According to r2SCAN+rVV10, ordered Hf1.5Zr0.5C (space group R-3m, #166) has an atomic volume of 16.6 A^3/atom.

At the B3LYP level, AgCu15Al16Se24S8 (space group P1) shows an atomic volume of 22.2 A^3/atom.

At the r2SCAN+rVV10 level, ZrGeTe3 (space group Pnma) shows an atomic volume of 31.8 A^3/atom.

According to HSE, ZrSnO3 (space group Pbam) has an atomic volume of 14.3 A^3/atom.

According to r2SCAN+rVV10, Ca2PbSi3O9 (space group P-1) has an atomic volume of 12.9 A^3/atom. Measurements on Ca2PbSi3O9 (P-1) find a volume of 13.24 Å³/atom (diffraction).

According to r2SCAN+rVV10, Zr3Ti2Ga3 (space group P6_3/mcm, #193) has an atomic volume of 18.5 A^3/atom. In experiments on Zr3Ti2Ga3 (P63/mcm), the volume is 18.94 Å³/atom (diffraction).

At the r2SCAN+rVV10 level, 3R-silver gallate shows an atomic volume of 11.8 A^3/atom. When AgGaO2 (Pna21) is measured, the volume is 13.59 Å³/atom (293 K, diffraction).

At the r²SCAN level, Ba2PdO4 (space group I4/mmm) (no spin) shows an atomic volume of 15.6 A^3/atom.

According to HSEsol, La8Ti8Sb7PO48 (space group P312) has an atomic volume of 13.0 A^3/atom.

According to r²SCAN, Y3AlN (space group Pm-3m) has an atomic volume of 21.7 A^3/atom.

At the r2SCAN+rVV10 level, Sr2Ta2O7 (space group Cmcm) shows an atomic volume of 13.9 A^3/atom. In experiments on Sr2Ta2O7 (Cmc21), the volume is 13.84 Å³/atom (diffraction).

At the r2SCAN+rVV10 level, CaMg2As2 (space group P-3m1, #164) shows an atomic volume of 23.1 A^3/atom. In the lab, it shows a volume of 23.26 Å³/atom (diffraction).